When Pt3RhAl4 in R3 is calculated with DFT (LDA), the atomic volume is 14 Å³/atom.

We ran DFT-r2SCAN on AuCu2Sn3 in Cm ((001)-plane biaxial strain: +1.5%) and found that its DOS near E_F (about ±0.4 eV) is 0.350 states/eV per atom, its strain energy E_s is 3.523 meV per atom and its mean in-plane stress (negative in compression) is 1.852 GPa.

We ran DFT-r2SCAN on monoclinic LaTaO4 and found that its hole effective mass (harmonic mean over directions) is 1.969 m₀.

When TlAlF4 in P4/mmm (+3% [001] uniaxial strain, lateral dimensions fixed) is calculated with HSE06@PBE, the calculated bandgap is 5.4 eV.

When GaAlSe3 in Cm is calculated with MACE-MPA-0 (machine-learned potential) (remark: without LO-TO splitting), the highest phonon wavenumber at q = 0 (without LO–TO splitting) is 364 cm^-1.

When cassiterite (SnO2) ((001)-plane biaxial strain: +2%) is calculated with SCAN, the atomic volume is 12 Å³/atom. As measured, unstrained SnO2 (P42/mnm) has a volume of 11.97 Å³/atom (diffraction).

When GaAl2Sb3 in I-4m2 (uniaxial [001] strain of +0.5%) is calculated with DFT-PBEsol, the atomic volume is 29 Å³/atom.

We ran GFN1-xTB (tight binding) on NbWMo2S8 in Pmm2 (remark: without LO-TO splitting) and found that its highest phonon wavenumber at q = 0 (without LO–TO splitting) is 426 cm^-1.

We ran GFN1-xTB (tight binding) on CSi5N8 in I-4 (uniaxial [001] strain of -1.5%) and found that its calculated bandgap is 2.9 eV.

We ran PET-OMAD-S (machine-learned potential) on BN in F-43m (remark: doubtful: it includes the strain energy of another functional's geometry) and found that its energy difference ΔE with respect to the P63/mmc phase is -38.37 meV per atom.

We ran GW (G0W0@PBE) on hexagonal Y2O3 in P-3m1 (external pressure of 10 GPa) and found that its calculated smallest direct gap is 6.286 eV. Experimentally, Y2O3 (Ia-3) at ambient pressure has a band gap of 5.6 eV (approximate).

When Fe13Mn3 in P4/mmm ((001)-plane biaxial strain: -1.5%) is calculated with DFT-PBEsol, the DOS near E_F (about ±0.4 eV) is 1.140 states/eV per atom, the spin polarisation in the vicinity of the Fermi level is 41.79 %, the maximum local spin moment is 2.235 μB, the strain energy E_s is 4.715 meV per atom and the mean in-plane stress (negative in compression) is -4.258 GPa.